OsTlOCl4 (C2/m), +1% biaxial strain in the (100) plane by DFT (PBEsol) -> DOS within ~0.2 eV of EF 0.489 states/eV per atom
Ca4BiTe2Br (I4/mmm), at 1 GPa by hybrid DFT (HSE06) (remark: without LO-TO splitting) -> maximum zone-center phonon frequency (no LO-TO splitting) 188 cm^-1
Cr-Cu compound CrCu8 (I4/mmm) by HSEsol -> theoretical energy band gap 0.0 eV
Fr2Tl2IBr3 (Pm) by DFT (PBEsol) -> one-third of the trace of the high-frequency dielectric tensor 3.791, n∞ (orientational average) 1.947
Ni4InGe3 (nickel indium germanide) (Im-3m), on the lattice of Ni4AlGe3 by DFT (r2SCAN) -> magnetization M 0.0 μB per atom
Ni-Au-Bi compound NiAuBi3 (P2_1/m), +4.5% shear strain between [010] and [001] by DFT (r2SCAN) -> DOS within ~0.2 eV of EF 0.424 states/eV per atom, strain energy per atom 1.421 meV/atom, τ 0.460 GPa
Hf2AlC MAX phase by DFT (r2SCAN) -> V/N 17 Å³/atom
ZnGePAs (Cc) by mTASK -> CBM effective mass 0.23 m₀
BaO3 (barium oxide) (Aea2), at 7.5 GPa by hybrid DFT (HSE06) -> V/N 15 Å³/atom
NbB2 (Pmmn) by BEEF-vdW -> formation enthalpy -0.2 eV atom⁻¹ [measured: NbB2 (P6/mmm): formation enthalpy = -247 kJ/mol (298 K, oxygen bomb calorimetry)]
Ga6AlN7 (I-4m2) by GW (G0W0 from r2SCAN) -> theoretical energy band gap 3.3 eV
chalcopyrite cadmium tin arsenide, +1.6% biaxial strain in the (110) plane by DFT-LDA -> V/N 28 Å³/atom